Calculated properties

MoSeTe (P-6m2, #187) was studied in PBE0, where its theoretical band-gap energy equals 1.6 eV.
tetragonal Si2W was studied in MACE-MPA-0 (machine-learned potential), where its E − E(P6222) equals -72.01 meV atom⁻¹.
Within DFT-r2SCAN, C5Nb3Ta2 (Immm, #71) (+1.5% uniaxial strain along [100], other dimensions held) is found to have a near-Fermi-level density of states (DOS, window half-width ≈ 0.2 eV) of 0.341 states/eV per atom, an E(ε) − E(0) of 4.655 meV atom⁻¹ and a tension-positive uniaxial stress of 8.890 GPa.
B2Ca3Ni6Pt (R-3m, #166) was studied in DFT-PBE, where its heat of formation equals -0.5 eV atom⁻¹.
Ge3Si5 (P-43m, #215) was studied in GFN1-xTB (tight binding) (remark: without LO-TO splitting), where its highest Γ-point phonon frequency equals 412 cm-1.
Within DFT-PBEsol, TiCoGa5 (P4/mmm) (+1% uniaxial strain along [001]) is found to have a theoretical band-gap energy of 0.0 eV.
When ZrSiO4 (I41/amd) is measured, the volume is 10.94 Å³/atom (diffraction). Within SevenNet-l3i5+D3(BJ) (machine-learned potential), ZrSiO4 (P2) is found to have an average volume per atom of 16 Å³/atom.
GeP2Si (Cm, #8) (+1.5% biaxial strain in the (010) plane) was studied in DFT-PBEsol, where its average volume per atom equals 17 Å³/atom.
Fe2Mo (P63/mmc, #194) was studied in DFT-PBE (remark: doubtful), where its heat of formation equals 0.0 eV atom⁻¹.
As measured, CSi (α, P63mc) has a shear modulus of 200 GPa and a Young's modulus of 390 GPa (ceramic, sintered). Within DFT-PBEsol, CSi (P-6m2, #187) is found to have a shear modulus (VRH average) of 158.8 GPa, a VRH-averaged elastic modulus E of 376.7 GPa, a c11 of 476.9 GPa, a c12 of 89.60 GPa and a c13 of 32.95 GPa.
GeSSe (P3m1) was studied in DFT (LDA), where its average volume per atom equals 20 Å³/atom.
In experiments on unstrained KLiTe (P4/nmm), a = 4.839 Å (Guinier X-ray powder diffraction). Within DFT-PBE, KLiTe (P4/nmm, #129) (-1% biaxial strain in the (001) plane) is found to have a unit cell dimension a of 4.795 angstrom, a lattice constant c of 7.834 angstrom, a crystallographic density Dx of 3.202 g/cc, an average distance from each atom to its closest neighbor of 3.094 angstrom, a shortest K nearest-neighbour distance of 3.558 angstrom and a largest K–ligand distance in the first coordination shell of 3.632 angstrom.
Nb2Se5 (Cmmm, #65) was studied in DFT-PBEsol (remark: doubtful: it includes the strain energy of another functional's geometry), where its heat of formation equals -0.4 eV atom⁻¹.
A sheet of As4S3Se3 (+2% biaxial strain in its plane) was studied in DFT-PBE, where its E(ε) − E(0) equals 3.341 meV atom⁻¹ and its mean in-plane stress (σxx + σyy)/2 (negative in compression) equals 0.908 N/m.
cristobalite-type AsBO4 (I-4, #82) (+2% uniaxial strain along [110]) was studied in DFT-PBE, where its lowest q = 0 optical phonon frequency ν_opt (minus sign if imaginary) equals 193.0 cm-1.
rutile O2Ti (P42/mnm, #136) (-1% biaxial strain in the (001) plane) was studied in DFT-PBEsol, where its E(ε) − E(0) equals 2.775 meV atom⁻¹ and its average of the two in-plane principal stresses (tension taken as positive) equals -3.845 GPa.